DFT results

## CoNiSi4 in R-3m, +1.5% uniaxial strain along [0001]
r2SCAN results
density of states within about 0.2 eV of the Fermi level: 0.171 states/eV per atom

## wurtzite InP
PBEsol results
elastic Debye temperature: 292.6 K
lab value: InP (F-43m): Debye temperature = 322 K (calorimetric, low-temperature specific heat)

## tetragonal AsKO<sub>4</sub>Tl<sub>2</sub> in I-42m
SevenNet-l3i5 (machine-learned potential) results
energy of formation: -1.24 eV/atom

## Ca2InSb in Amm2
LDA results
lowest optical phonon at the zone centre (negative if imaginary): 45.06 cm⁻¹

## PbSe, two-dimensional (2D) nanosheet
PBEsol results
electron affinity: 3.27 eV

## AlNO4 in I-4
HSE06@PBE results
calculated smallest direct gap: 8.677 eV

## Ti2GeSi3 in C222
PBE results
volume: 14.7 Å³/atom

## orthorhombic Cd<sub>3</sub>SSe<sub>2</sub> in Imm2
PET-MAD-S 1.6 (machine-learned potential) results
volume: 27.6 Å³/atom

## LiCoF4 in P21/c
revPBE results
largest spin moment on one atom: 3.042 μB
lab value: ordered moment = 3.62 μB (for Co, at 2 K, by neutron diffraction, on a powder)

## RbKCo2F8 in Pmmn
r2SCAN results
net moment: 0.00 μB/atom

## CuAu-ordered Ga<sub>0.5</sub>Al<sub>0.5</sub>N in P-4m2
PBEsol results
volume: 10.9 Å³/atom

## CdZn3S4 in P3m1, +2.25% shear strain between [0001] and [11-20]
HSE06@PBE results
calculated smallest direct gap: 2.499 eV
lab value: Cd0.25Zn0.75S (alloy, P63mc): band gap = 3.2 eV (film, optical absorption)

## trigonal PdPtTe<sub>2</sub> in P-3m1, +2.4% axial strain along [1-100] at fixed cross-section
revPBE results
density of states within about 0.2 eV of the Fermi level: 0.526 states/eV per atom

## monoclinic AlGaS<sub>3</sub> in C2/m
HSE06@PBE results
calculated band gap: 2.63 eV

## hexagonal Ge<sub>3</sub>Hf<sub>3</sub>N<sub>8</sub> in P-6, (0001) in-plane biaxial strain of -2%
r2SCAN results
strain normal to the (0001) plane: 1.296 %

## MgZnBr4 in Cmmm
PBEsol results
calculated band gap: 2.07 eV

## hexagonal Al<sub>2</sub>GaN<sub>3</sub> in P6<sub>3</sub>mc
PET-MAD-S 1.6 (machine-learned potential) results
energy of formation: -1.32 eV/atom

## rhombohedral AsLi<sub>2</sub>O<sub>6</sub>Ta in R-3
PBE results
elastic constant C13: 115.7 GPa
elastic constant C33: 294.0 GPa
elastic constant C44: 133.5 GPa
Poisson's ratio (Hill average): 0.217
longitudinal speed of sound in a polycrystal: 7.108 km/s
transverse speed of sound in a polycrystal: 4.272 km/s

## monoclinic ordered CdS<sub>0.375</sub>Se<sub>0.625</sub> in C2/m
HSE06 results
calculated band gap: 0.56 eV

## hcp Ag in P6<sub>3</sub>/mmc
EAM (force field) results
volume: 17.2 Å³/atom
lab value: volume = 17.81 Å³/atom (diffraction)

## ZnO in P4/mmm, -2% biaxial strain in the (001) plane
LDA+U results
energy relative to the unstrained cell: 23.38 meV/atom
mean in-plane stress, positive in tension: -13.34 GPa

## orthorhombic ordered Ge<sub>0.25</sub>Si<sub>0.75</sub>O<sub>2</sub> in Immm, (001) in-plane biaxial strain of -0.75%
HSE06@PBE results
calculated smallest direct gap: 6.030 eV

## hexagonal Ag<sub>3</sub>In<sub>3</sub>Y<sub>2</sub> in P-6m2
PET-OMat-S (machine-learned potential) results
lowest optical phonon at the zone centre (negative if imaginary): -75.36 cm⁻¹

## ScV3ZnO8 in Cc
PBE+U results
net moment: 0.00 μB/atom